According to PBEsol, barium indium oxide (Ba2In2O5) (No. 46) (-1% uniaxial strain along [100]) has an E(ε) − E(0) of 0.510 meV atom⁻¹ and an applied uniaxial stress (σ > 0 for tension) of -0.884 GPa.
According to PBE+D3(BJ), SnSSe (No. 160) has an enthalpy of formation of -0.20 eV/atom.
According to PBE+D3(BJ), 6H-SiC (P63mc) (started as P63mc (form 2)) has an average electronic part of the relative permittivity of 7.071, a polarization-averaged long-wavelength refractive index of 2.659 and an optical birefringence (extraordinary minus ordinary) of 0.045. When it is measured, the electronic permittivity is 6.52 (6H), the refractive index is 2.6 (6H, visible range) and the size of the birefringence is 0.043 (6-layer polytype, at 589 nm, Thibault's sodium-light value).
According to vdW-DF, InGa3Se3S (P3m1) (-1.6% biaxial strain in the (0001) plane) has a theoretical direct band gap of 1.180 eV.
At the EAM (force field) level, gold (Au) shows a polycrystalline longitudinal elastic wave velocity vl of 3.379 km s⁻¹, an isotropic aggregate VS of 1.258 km s⁻¹ and a Debye temperature from elastic constants of 165.9 K. As measured, it has a longitudinal speed of sound of 3240 m/s (293 K, hard drawn), a transverse speed of sound of 1200 m/s, or 1.2 km/s (293 K, hard-drawn) and a Debye temperature of 165 K (fcc, 0 K, calorimetric).
According to HSE06@PBE, AlBaSiH (No. 156) (+1% biaxial strain in the (0001) plane, other dimensions held) has a theoretical band gap of 1.09 eV.
According to PBE, NaCuClBr (R3m) (remark: doubtful) has a theoretical density of 3.707 g cm⁻³, a nearest-neighbor distance averaged over all atoms of 2.597 Å and an average Cu-site bond length (6 nearest neighbors) of 2.773 Å.
According to PBEsol, Pt3Se4Te2 (No. 12) (at 0.5 GPa) (remark: doubtful) has a DOS within ~0.2 eV of EF of 0.307 states/eV per atom.
At the PET-OMat-S (machine-learned potential) level, MoTiNbN3 (No. 38) (+0.8% biaxial strain in the (001) plane) shows a cell volume per atom of 10.4 Å^3/atom.
According to revPBE, ScAlO3 (No. 221) has a cell volume per atom of 9.9 Å^3/atom. In the lab, ScAlO3 (Pnma) shows a volume of 9.30 Å³/atom (293 K, diffraction).
At the MACE-MPA-0 (machine-learned potential) level, Nb3TaP4 (No. 25) (remark: without LO-TO splitting) shows a top zone-centre optical mode of 294 cm^-1.
At the PBEsol level, MnNa7As4 (No. 111) (at 1 GPa) (remark: doubtful) shows a DOS within ~0.4 eV of EF of 0.399 states/eV per atom and a spin polarization P close to the Fermi level of 61.87 %.
According to LDA, CoPtGe2 (P21) has a cell volume per atom of 14.1 Å^3/atom.
At the PBE0@PBE level, InB7N8 (No. 38) (at 2 GPa) shows a theoretical band gap of 3.15 eV.
According to Tersoff (force field), GeSi4 (No. 160) (+3% uniaxial strain along [0001], other dimensions held) has an E(ε) − E(0) of 10.26 meV atom⁻¹ and an applied uniaxial stress (σ > 0 for tension) of 5.236 GPa.
According to PBE+U, MnBa2O3 (No. 15) has a cell volume per atom of 18.5 Å^3/atom. In the lab, MnBa2O3 (Cc) shows a volume of 17.88 Å³/atom (diffraction).